DFT results

r2SCAN meta-GGA gives cobalt(II) telluride (P63/mmc) a max. atomic moment of 1.53 μB, a saturation magnetisation μ_0M_s of 0.00 T, an absolute spin polarisation at the Fermi level of 0.00 % and an energy advantage of parallel spin alignment over the best alternative arrangement of -10 meV per magnetic atom.

r²SCAN+rVV10 predicts that Nb3TeI3Cl4 (P3m1) has a shear modulus of elasticity of 16 GPa and an elastic modulus (E) of 40 GPa.

Measurements on Ga2S3 (monoclinic, Cc) find a band gap of 3.05 eV (single crystal, 300 K, thermoreflectance). HSE06 hybrid DFT predicts that gallium sesquisulfide (R-3m) has a calculated minimum direct band gap of 1.37 eV and a calculated E_gap with SO coupling of 0.88 eV.

r2SCAN meta-GGA gives the (314) surface of HfWRe2N6 (Cmcm) an ionization energy of 5.1 eV.

r2SCAN meta-GGA gives the copper magnesium niobium telluride Cu4MgNb2Te8 (P-4m2) a net spin moment of 0.0 μB/atom.

r2SCAN meta-GGA gives a (221) slab of ordered Sr0.25Ca0.75Cl2 (Pm-3m) an E_surf of 0.3 J/m2.

r²SCAN+rVV10 gives antiperovskite Sr3SbN (Pm-3m) a net spin moment of 0.0 μB/atom.

r²SCAN+rVV10 gives a (201) slab of ordered PbSn0.5Ge0.5Te2 (Cm) an E_surf of 0.4 J/m2.

r²SCAN+U predicts that the sodium chromium rhodium oxide NaCr2RhO8 (C2/m) has a compression modulus of 46 GPa.

In the lab, AlSb (sphalerite, F-43m) shows a band gap of 1.6 eV (298 K). HSE06 hybrid DFT predicts that aluminum antimonide (P42/mnm) has a calculated band gap of 1.4 eV.

G0W0@r²SCAN gives SrHg3Ti4O12 (R-3) a calculated difference between the direct and fundamental G0W0 band gaps without excitonic effects of 0.00 eV.

In the lab, AgZn3 (P63/mmc) shows a formation enthalpy of -21.8 kJ/mol (298 K). r2SCAN meta-GGA gives the Ag-Zn compound AgZn3 (P-6m2) an E_form of 0.0 eV atom⁻¹.

HSE06 hybrid DFT predicts that CuAu2TaTe4 (P-42c) has a calculated band gap of 1.6 eV.

r2SCAN meta-GGA predicts that the Cs-Pt compound Cs8Pt (I4/m) has a width of the transparency window above the lowest plasmon of 0.00 eV, a hyperbolic bandwidth of 0.00 eV, a C* value in CIELAB colour space of 21, a lightness in CIE L*a*b* colour space of 38, a CIE a* of 20 and a b* color value (+ yellow, − blue) of -7.

r2SCAN meta-GGA gives SrCu9Ge4 (I4/mcm) a density of 7.87 g/cm^3, a decomposition energy ΔEd (compound minus competing phases) of -24 meV/atom, a cohesive energy (E_coh) of 3.91 eV atom⁻¹ and an electronic DOS g(EF) of 0.18 per eV per atom.

r²SCAN+rVV10 gives the zinc bismuth antimonide Zn8Bi3Sb13 (P1) (temperature: 300) a lattice thermal conductivity along the c axis at room temperature (BTE, r2SCAN) of 3.64 W/(m K).

HSE06 hybrid DFT gives MgIn2GeP4 (I-4) a calculated minimum direct band gap of 1.66 eV, a calculated E_gap with SO coupling of 1.63 eV, a density of 3.94 g/cm^3 and a decomposition energy ΔEd (compound minus competing phases) of 18 meV/atom.

strained cells' levels (r²SCAN, without spin-orbit coupling) predicts that hexagonal perovskite barium nickelate (temperature: 600, bands: hse06, carriers: electrons, doping: 19) has a CBM deformation potential E_def of 1.4 eV.

Meep, on r²SCAN with the gap of HSE06 gives ordered AgCdGa0.75Al0.25Te1.5Se1.5 (P2) a wire-grid PER at 248 nm of 57.4 dB.

r2SCAN meta-GGA gives the zirconium indium carbide Zr4InC3 (P63/mmc) (spin-orbit: if heavy) a r2SCAN square-wire resistivity ρ (w = 8 nm, T = 300 K, any SOC correction included) of 34.2 μΩ cm.

r²SCAN+rVV10 gives the cesium cadmium tin selenide Cs2Cd7SnSe10 (C2/c) a net spin moment of 0.0 μB/atom.

r2SCAN meta-GGA predicts that a (10-11) slab of Ca-Mg-Sn-Bi compound CaMg4SnBi2 (P63/mmc) (remark: perhaps lowered by a distortion) has an E_surf of 0.6 J/m2.

Measurements on SnSe (Pnma) find a density of 6.18 g/cm³ (theoretical (fully dense) density) and a cohesive energy of 619 kJ/mol (heats of formation). r2SCAN meta-GGA gives π-tin(II) selenide (no spin) a density of 5.67 g/cm^3 and a cohesive energy (E_coh) of 3.34 eV atom⁻¹.

r2SCAN meta-GGA predicts that Cu2InSeS2 (Cc) has a density of 5.11 g/cm^3, a decomposition energy ΔEd (compound minus competing phases) of 3 meV/atom, a cohesive energy (E_coh) of 3.61 eV atom⁻¹ and an electronic DOS g(EF) of 0.51 per eV per atom.

r²SCAN+rVV10 gives ordered Mg0.625Hg0.375Se2 (R-3) a density of 5.88 g/cm^3 and a cohesive energy (E_coh) of 2.92 eV atom⁻¹.

rev-vdW-DF2 gives K2CaPb(CO3)2F2 (Pmm2) a density of 3.72 g/cm^3.

r2SCAN meta-GGA gives the thulium tantalum boride TmTa5B12 (P2/m) a decomposition energy ΔEd (compound minus competing phases) of 51 meV/atom and an electronic DOS g(EF) of 0.25 per eV per atom.

HSE06+D3 gives Sb2OSe2 (C2/m) a net spin moment of 0.0 μB/atom.

r2SCAN meta-GGA predicts that the iron osmium beryllium silicide Fe5OsBe4Si6 (P4/mmm) has an E_form of -0.2 eV atom⁻¹.

r2SCAN meta-GGA gives the scandium hafnium boride ScHfB4 (P6/mmm) a shear modulus of elasticity of 232 GPa and an elastic modulus (E) of 516 GPa.

r2SCAN meta-GGA gives the Ta-W compound Ta8W (I4/mmm) a net spin moment of 0.0 μB/atom.

r2SCAN meta-GGA predicts that the Mg-Pd-Pt-Al compound MgPd2PtAl2 (Pmc21) has an average volume per atom of 15 Å³/atom.